Computed values

crystal	symmetry	case	functional	remark	result	observed
ordered Al₀.₅Ga₀.₅N	P3̄m1, #164	4:4 superlattice	HSE06@PBE	-	calculated E_gap 2.8 eV	-
beta-cesium chloride	-	-	GGA-PBE	-	average high-frequency dielectric constant 2.370; zero-frequency electronic refractive index (directional average) 1.539; double refraction (n_e − n_o) 0.000	refractive index 1.534 (rock-salt, at 589 nm, high-temperature phase); CsCl (Pm-3m): electronic permittivity 2.69
Sr₂HfTaO₆	P4/mmm, #123	1:1 superlattice	GGA-PBEsol	-	Debye temperature Θ_D from the average sound velocity 473.2 K	-
cuprite-type silver oxide	-	-	GGA-PBEsol	-	formation energy -0.1 eV atom⁻¹	formation enthalpy -31.05 kJ/mol (298.15 K)
ZrTaMo	Cmme, #67	2:2 superlattice	GGA-PBE	-	calculated E_gap 0.0 eV	-
Ca₄AsPO	I4mm, #107	3:3 superlattice	GGA-PBEsol	-	electron effective mass m* 0.28 m_e	-
ordered VTa₀.₅Nb₀.₅O₄	P4̄m2, #115	1:1 superlattice	GGA-PBEsol	-	magnetic moment 0.3 Bohr magnetons per atom	-
ZrAlFe₄	F4̄3m, #216	1:1 superlattice	EAM (force field)	-	atomic volume 14 Å^3/atom	-
In2SbBi	R3m	-	PET-MAD-S 1.6 (machine-learned potential)	-	atomic volume 37 Å^3/atom	-
GeBiSbSe₄	-	two-dimensional crystal, bilayer, one layer rotated by 180°, Se directly above Bi	rSCAN	doubtful	work function 4.9 eV	-
B1 magnesium sulfide	-	-	GGA-PBEsol	-	atomic volume 17 Å^3/atom	volume 17.61 Å³/atom (diffraction)
CoPtPdNi	Pmmm	-	GGA-PBEsol	-	magnetic moment 0.9 Bohr magnetons per atom	-
orthorhombic palladium monogermanide	-	-	PET-OMat-S (machine-learned potential)	-	atomic volume 17 Å^3/atom	volume 15.75 Å³/atom (diffraction)
WSeTe	-	two-dimensional crystal, bilayer, one layer rotated by 180°, Te at the hollow site	HSE06@PBE	-	calculated E_gap 1.4 eV	-
AlCNi3	Pm-3m	-	LAK	-	electronic density of states near the Fermi level (within about 0.4 eV) 0.427 states/eV per atom	-
MgInNb₆	P4̄m2, #115	2:2 superlattice	WC	doubtful: it includes the strain energy of another functional's geometry	formation energy 0.2 eV atom⁻¹	-
zirconium carbosulfide MAX phase	-	-	DFT-LDA	-	formation energy -1.6 eV atom⁻¹	-
silicon ditelluride	-	two-dimensional crystal, 2L, θ = 0°, Te aligned over a deeper Te atom	PBE+D3(BJ)	-	electronic density of states near the Fermi level (within about 0.2 eV) 0.471 states/eV per atom; interlayer binding energy E_b of the two sheets 0.395 J/m²	-
Au₃CuSb₄	P2/m, #10	-	r²SCAN	-	atomic volume 23 Å^3/atom	-
MoSeTe	-	two-dimensional crystal, bilayer, one layer rotated by 180°, Te directly above Mo	r²SCAN	doubtful	ionization potential (IP) 5.7 eV	-
HgPbO3	R-3c	-	MACE-MPA-0 (machine-learned potential)	-	atomic volume 15 Å^3/atom	-
CoPt	P4/nmm, #129	2:2 superlattice	PET-OMat-S (machine-learned potential)	-	formation energy -0.1 eV atom⁻¹	CoPt (P4/mmm): formation enthalpy -0.139 eV/atom (ordered)
molybdenum diselenide	-	two-dimensional crystal, two monolayers in the same orientation, selenium above selenium	rev-vdW-DF2	-	interlayer binding energy E_b of the two sheets 0.228 J/m²	-
SnGe3S4	Pm	-	B3PW91	doubtful	calculated E_gap 1.0 eV	Ge0.75Sn0.25S (Pnma): band gap 1.4 eV (nanostructure, diffuse reflectance)